First-principles data

Formula; Space group; System; Method; Remark; Result; experiment
CsAcS2; P63/mmc; -; DFT-LDA; -; calculated minimum direct band gap 2.499 eV; -
Fe3Cu4Ga; P4/mmm; using the Fe3Co4Ga cell parameters; DFT (PBEsol); without LO-TO splitting; maximum zone-center phonon frequency (no LO-TO splitting) 311 cm-1; -
HfSSe; P3m1; 6 GPa; DFT-LDA; -; volume 19.7 Å³ per atom; -
ordered InP0.5As0.5; P3m1; (0001)-plane biaxial strain: +1.2%; HSEsol; -; calculated band-gap energy 0.67 eV; -
TlCdFI2; P21/m; -; vdW-DF3-opt1; -; calculated band-gap energy 2.25 eV; -
YAl2; P6/mmm; -2% biaxial strain in the (0001) plane; hybrid DFT (HSE06); without LO-TO splitting; maximum zone-center phonon frequency (no LO-TO splitting) 400 cm-1; -
PdAl2F6; Fm-3m; -; mBJ; -; calculated band-gap energy 0.94 eV; -
NiSi2; Fm-3m; +3% uniaxial strain along [110]; r²SCAN+rVV10; -; "density of electronic states g(E) within roughly 0.2 eV on either side of the Fermi level 0.270 states/eV per atom; average vF 6.566 10⁵ m/s; unscreened plasma energy averaged over polarisation directions 5.416 eV; (ρλ)_avg over directions 13.65 10⁻¹⁶ Ω m²; strain-induced change in total energy 4.949 meV/atom; tension-positive uniaxial stress 4.365 GPa"; unstrained NiSi2 (Fm-3m): plasma energy 4.6 eV